We ran DFT (PBE) on α-quartz GeO2 [No. 152] and found that its calculated E_g (direct) is 3.291 eV. When it is measured, the band gap is 6.6 eV (hexagonal, quartz type).
We ran DFT (PBEsol) on ScLuO3 [No. 140] and found that its calculated E_g (direct) is 2.648 eV.
When cubic CaTiO3 [Pm-3m] (at 1.5 GPa) is calculated with HSEsol, the calculated E_g (direct) is 3.762 eV. Experimentally, CaTiO3 (orthorhombic perovskite, Pnma) at ambient pressure has a smallest direct gap of 3.5 eV (Gamma-Gamma, approximate).
We ran HSE06@PBE on KNaSbNbO6 [F-43m] (+1.5% biaxial strain in the (110) plane) and found that its calculated E_g (direct) is 3.887 eV.
We ran rev-vdW-DF2 on rhombohedral GeSe and found that its calculated E_g (direct) is 0.443 eV. Experimentally, GeSe (orthorhombic layered, Pnma) has a smallest direct gap of 1.21 eV (300 K, photoreflectance).
We ran PBE+D3(BJ) on ordered Hf0.5Zr0.5Cl4 [No. 3] (at 4 GPa) and found that its calculated E_g (direct) is 3.216 eV.
When AlInO3 [No. 8] is calculated with PBE0@PBE, the calculated E_g (direct) is 4.258 eV.
We ran GFN1-xTB (tight binding) on ordered Si0.5Ge0.5 [No. 166] ([11-20] axis strained uniaxially by -1%) (remark: doubtful: the gap is so narrow that the bands may be crossed or inverted) and found that its calculated E_g (direct) is 0.819 eV.
We ran WC on HgRbF3 [No. 221] (+3% (001) biaxial strain) and found that its calculated E_g (direct) is 2.190 eV.
When InScGeSiO7 [No. 1] is calculated with MS2, the calculated E_g (direct) is 3.740 eV.
We ran DFT (PBEsol) on ordered In0.5Ga0.5P [No. 8] and found that its calculated E_g (direct) is 1.003 eV. In the lab, In0.5Ga0.5P (alloy, F-43m) shows a band gap of 1.9 eV (295 K).
We ran GW (G0W0 from PBE) on HfSiO4 [No. 119] and found that its calculated E_g (direct) is 6.082 eV.
When GeSi2C3 [No. 186] (under biaxial strain of -2.4% in the (11-20) plane, other dimensions fixed) is calculated with HSEsol, the calculated E_g (direct) is 4.187 eV.
We ran DFT (PBEsol) on Ge3Si3N8 [R3] and found that its calculated E_g (direct) is 3.112 eV.
We ran DFT (PBEsol) on Ba3SnTi2O9 [P4/mmm] (+1% biaxial strain in the (100) plane) and found that its calculated E_g (direct) is 1.868 eV.
When Bi2O3 [No. 227] is calculated with HSE06@PBE, the calculated E_g (direct) is 4.067 eV. As measured, Bi2O3 (β, tetragonal, P-421c) has a band gap of 2.58 eV.
We ran HSE06 hybrid DFT on Ga2Al2SbAs3 [Amm2] and found that its calculated E_g (direct) is 1.160 eV.
When In4TeSeS2 [No. 6] (-1.5% (001) biaxial strain) is calculated with HSE06@PBE, the calculated E_g (direct) is 1.814 eV.
When HfPtSe4 [P2/m] (+1% biaxial strain in the (100) plane) is calculated with PBE+D3(BJ) (remark: doubtful: the gap is so narrow that the bands may be crossed or inverted), the calculated E_g (direct) is 0.530 eV.
We ran r2SCAN meta-GGA on TiZrBa2O6 [No. 123] ([001] axis strained uniaxially by -2%) and found that its calculated E_g (direct) is 2.838 eV.
We ran DFT-LDA on Mg2C [No. 225] and found that its calculated E_g (direct) is 1.604 eV.
When Ga7InSe4S4 [No. 8] ([010] axis strained uniaxially by +2%) is calculated with HSE06@PBE, the calculated E_g (direct) is 1.639 eV.
When a sheet of BiSbS3 is calculated with HSE03, the calculated E_g (direct) is 1.548 eV.
We ran HSE06 hybrid DFT on VSn2AlO8 [No. 82] and found that its calculated E_g (direct) is 2.808 eV.